{"formula": "FrCsAgGaF6", "sg": "F-43m", "xc": "r2SCAN+D3(BJ)-ATM", "volume [Å^3/atom]": 17.1}
{"formula": "monoclinic K2CdBr2Cl2", "sg": "No. 12", "case": "-0.75% equibiaxial strain in (001)", "xc": "DFT-r2SCAN", "volume [Å^3/atom]": 30.4}
{"formula": "Cs2Na2Cd2Te3Se", "sg": "C2", "xc": "PET-OMAD-S (machine-learned potential)", "volume [Å^3/atom]": 33.7}
{"formula": "wurtzite ZnS", "sg": "P63mc", "case": "at 2 GPa", "xc": "PET-OMat-S (machine-learned potential)", "volume [Å^3/atom]": 19.7, "measured": "ZnS (P63mc) at ambient pressure: volume = 19.81 Å³/atom (diffraction)"}